DFT results

## Mo
rSCAN results
average volume per atom: 15.7 Å3/atom
observed: volume = 15.57 Å³/atom (diffraction)

## rhombohedral ordered In0.4Ga0.4Al0.2P (#160)
RPBE results
remark: doubtful: it includes the strain energy of another functional's geometry
formation enthalpy: -0.34 eV/atom

## tetragonal HfO2
PW91 results
calculated E_gap: 4.59 eV
observed: HfO2 (phase not stated): band gap = 5.5 eV (approximate)

## α-GeSe (#62), under uniaxial strain of -1.5% in the [001] direction
HSE06 hybrid DFT results
calculated E_gap: 1.36 eV
observed: unstrained GeSe (orthorhombic, Pnma): band gap = 1.14 eV (single crystal)

## Ge8Se3Te5 (Cm), -1.5% biaxial strain in the (001) plane
GGA-PBEsol results
calculated minimum direct band gap: 0.302 eV

## trigonal ordered Al0.5Ga0.5As (#156)
GFN1-xTB (tight binding) results
average volume per atom: 22.8 Å3/atom

## ordered Sb2Se1.5Te1.25S0.25, two-dimensional crystal
GGA-PBE results
hole effective mass (harmonic mean over directions): 0.251 mₑ

## orthorhombic AlIn2As2Sb (#44), uniaxially strained by +2.4% along [001], zero transverse strain
GGA-PBE results
energy relative to the unstrained structure: 3.832 meV atom⁻¹
uniaxial stress σ (positive in tension): 1.683 GPa